Computed values

r²SCAN run on Mg2CdZn3O6 [R3] finished: calculated minimum vertical band gap = 1.750 eV
HSE run on GeN2Zn [P3m1, no. 156], (0001) biaxial strain, ε = +1.5% finished: calculated minimum vertical band gap = 0.370 eV [lab value: unstrained GeN2Zn (Pna21): band gap = 3.4 eV (photoluminescence)]
PBE0@PBE run on InAl2N3 [Cm], -2.4% biaxial strain in the (010) plane finished: calculated minimum vertical band gap = 3.771 eV
GGA-PBE run on F6GePt [R-3m, no. 166] finished: calculated minimum vertical band gap = 2.171 eV
r2SCAN+rVV10 run on Mo3S4Se4W [P3m1, no. 156], +3% uniaxial strain parallel to [11-20] finished: calculated minimum vertical band gap = 0.985 eV
PBE0 run on BiF6Tl3 [Fm-3m, no. 225], external pressure of 2 GPa finished: calculated minimum vertical band gap = 4.102 eV
vdW-DF-cx run on wurtzite CdTe [P63mc], at 1.5 GPa finished: calculated minimum vertical band gap = 0.937 eV [lab value: CdTe (hexagonal, P63mc): optical gap = 1.41 eV (SILAR-grown polycrystalline film, 272 nm thick, grain size about 22 nm)]
GW (G0W0@PBE) run on Ge2HfO8Zr [C2/m, no. 12], +1.5% uniaxial strain parallel to [010] finished: calculated minimum vertical band gap = 2.864 eV
HSE06@PBE run on Ge2SSe [Pmn21, no. 31], (010) biaxial strain, ε = +2.4% finished: calculated minimum vertical band gap = 1.632 eV [lab value: unstrained Ge2SSe (alloy, Pnma): smallest direct gap = 1.38 eV (polarised absorption and photoreflectance)]
PBE0 run on ScAl2B5N8 [Cm] finished: calculated minimum vertical band gap = 4.795 eV
AM05 run on wurtzite AlAs [P63mc], -3% biaxial strain in the (10-10) plane, other dimensions held finished: calculated minimum vertical band gap = 1.741 eV [lab value: unstrained AlAs (cubic, F-43m): smallest direct gap = 2.95 eV]
HSEsol run on Bi2In3Sb2ScTe12, free-standing 2D crystal, isotropic in-plane strain of -1.5% finished: calculated minimum vertical band gap = 0.449 eV
HSE06@PBE run on α-quartz-type AsGaO4 [P3121, no. 152], (10-10) biaxial strain, ε = +1.6% finished: calculated minimum vertical band gap = 5.155 eV
GGA-PBEsol run on GaIn3N4 [P3m1] (remark: doubtful: the gap is so narrow that the bands may be crossed or inverted) finished: calculated minimum vertical band gap = 0.024 eV
PBE0@PBE run on Ge3O8Sn [C2/m, no. 12], (001) biaxial strain, ε = +0.5% finished: calculated minimum vertical band gap = 3.257 eV
HSE06@PBE run on O4Ru [C2/c, no. 15], -1.6% uniaxial strain parallel to [001] finished: calculated minimum vertical band gap = 3.745 eV
GGA-PBE run on BiI6K2Li [Fm-3m, no. 225] finished: calculated minimum vertical band gap = 2.297 eV
HSE03 run on BrGe2P, free-standing 2D crystal, isotropic in-plane strain of -1% finished: calculated minimum vertical band gap = 1.632 eV
GGA-PBEsol run on Li2NbO6Ta [R-3, no. 148], (0001) biaxial strain, ε = +1.2% finished: calculated minimum vertical band gap = 2.869 eV
HSE run on cubic BaO3Ti [Pm-3m, no. 221], Pmmm initial structure finished: calculated minimum vertical band gap = 3.136 eV [lab value: band gap = 3.41 eV (thermal gap from high-temperature equilibrium conductivity (above 600 C), conductivity minimum vs PO2)]
GW (G0W0@PBE) run on O6PbSrTi2 [P4mm, no. 99] finished: calculated minimum vertical band gap = 3.943 eV
GGA-PBEsol run on AlCd2InO5 [P63/mmc, no. 194] finished: calculated minimum vertical band gap = 0.236 eV
GW (G0W0@PBEsol) run on CuH [P63mc, no. 186] finished: calculated minimum vertical band gap = 1.739 eV
GGA-PBEsol run on GeSi3 [R3m, no. 160], (0001) biaxial strain, ε = +2.4% finished: calculated minimum vertical band gap = 0.508 eV
r2SCAN+D3(BJ) run on SnSeS [P1], +1% biaxial strain in the (001) plane finished: calculated minimum vertical band gap = 1.213 eV
r2SCAN+SOC run on BiLiO6Ti2 [R3, no. 146] finished: calculated minimum vertical band gap = 2.994 eV
GGA-PBEsol run on AlInO6Sc2 [R3, no. 146], external pressure of 2 GPa finished: calculated minimum vertical band gap = 3.929 eV
PBE+D3(BJ) run on PtS4Sn [P3m1, no. 156] finished: calculated minimum vertical band gap = 1.456 eV
HSE run on AlPS2Te2 [C2, no. 5], (001) biaxial strain, ε = +1.5% finished: calculated minimum vertical band gap = 1.052 eV
HSE run on Cl2Sr [Pnnm, no. 58] finished: calculated minimum vertical band gap = 6.759 eV [lab value: Cl2Sr (Fm-3m): band gap = 7.5 eV (Cl K and L2)]
GGA-PBEsol run on ZnSe [P63mc], on the lattice of ZnS finished: calculated minimum vertical band gap = 1.910 eV [lab value: unstrained ZnSe (F-43m): band gap = 2.7 eV (bulk)]
r²SCAN run on BiSSeTl [C2/m, no. 12] finished: calculated minimum vertical band gap = 0.631 eV [lab value: BiSSeTl (trigonal layered, hexagonal setting, S/Se disordered, R-3m): band gap = 0.03 eV (2 K, infrared magneto-transmission)]